Calculated properties

FeCoNi3 in Cm, no. 8 | HSE06 hybrid DFT | calculated E_g: 0.00 eV
PbI2 in P3m1, no. 156, sheet, 2-layer slab | HSE12 | calculated E_g: 3.42 eV [lab value: PbI2 (R-3m): band gap 2.8 eV (film, 2 layers, scanning tunnelling spectroscopy)]
Hf3NiC in Cmcm | HSEsol | calculated E_g: 0.00 eV
delafossite CuGaO2 (10-10) in R-3m, no. 166, 6.0 Å thick film | r2SCAN meta-GGA | calculated E_g: 0.00 eV [lab value: bulk CuGaO2 (R-3m): band gap 2.55 eV (powder, optical absorption)]